Simulation summary

| Crystal | Space group | lab value | Method | Volume [Å³/atom] |
|---|---|---|---|---|
| Al2Ga3As4Sb | Imm2 | - | PBE | 25 |
| L10 NiPd | P4/mmm | - | RPBE | 14 |
| Ti2ZrN3 | P-3m1 | - | PET-OMat-S (machine-learned potential) | 10 |
| SiGe | C2/m | - | SevenNet-l3i5 (machine-learned potential) | 22 |
| ThHf3Pd12 | P-3m1 | - | r2SCAN | 16 |
| Bi2GdO4Cl | P4/mmm | volume = 16.75 Å³/atom (diffraction) | PBEsol | 17 |
| OsSbSe | P21/c | - | PET-OMat-S (machine-learned potential) | 21 |
| AlIn2PSb2 | Cm | - | PBEsol | 29 |
| PtRu | P4/mmm | - | PET-OMat-S (machine-learned potential) | 15 |
| Ge2ZrTiO8 | C222 | - | r2SCAN+D3(BJ) | 12 |
| Ga2S2Se | Cc | - | PBE | 24 |
| B4P3N | Pm-3m | - | PBE | 9 |
| Sn2PbZn3P6 | P-4m2 | - | PET-MAD-S 1.6 (machine-learned potential) | 23 |
| Sc2PBrCl2 | P4/mmm | - | PBE | 24 |
| Al2B4P5N | C222 | - | MACE-MPA-0 (machine-learned potential) | 13 |
| SnIn2Mg | Cmmm | - | PBE | 26 |
| α-tantalum hemicarbide | P-3m1 | volume = 13.77 Å³/atom (293 K, diffraction) | PET-MAD-S 1.6 (machine-learned potential) | 14 |
| rutile stannic oxide | - | volume = 11.91 Å³/atom (diffraction) | PBEsol | 12 |
| SnTiO4 | I4_1/a | - | PBEsol | 11 |
| SrBaO4 | Pmn2_1 | - | PBEsol | 19 |
| Zn2TeS | P-4m2 | - | PBE | 25 |
| LaTaO4 | P2/c | LaTaO4 (Cmc21): volume = 13.61 Å³/atom (diffraction) | PBEsol | 14 |
| ScAlO3 | R32 | ScAlO3 (Pnma): volume = 9.30 Å³/atom (diffraction) | LDA | 10 |
| Co6PdPtSi8 | R3 | - | GFN1-xTB (tight binding) | 12 |
| Ga2In4P3Sb3 | C2 | - | LDA | 27 |
| HfSiC2 | P3m1 | - | PBE | 13 |
| KLiTa2O6 | R3 | - | PBEsol | 12 |
| GaAlLu6O12 | R-3 | - | SevenNet-l3i5 (machine-learned potential) | 13 |
| Ga2SeS | R3m | - | MACE-MPA-0+D3(BJ) (machine-learned potential) | 24 |
| Ga3AlN4 | P-43m | - | r2SCAN | 11 |
| SiGe7 | R3 | - | GFN1-xTB (tight binding) | 22 |
| Zn3MgCd2O6 | Cm | - | PBE | 14 |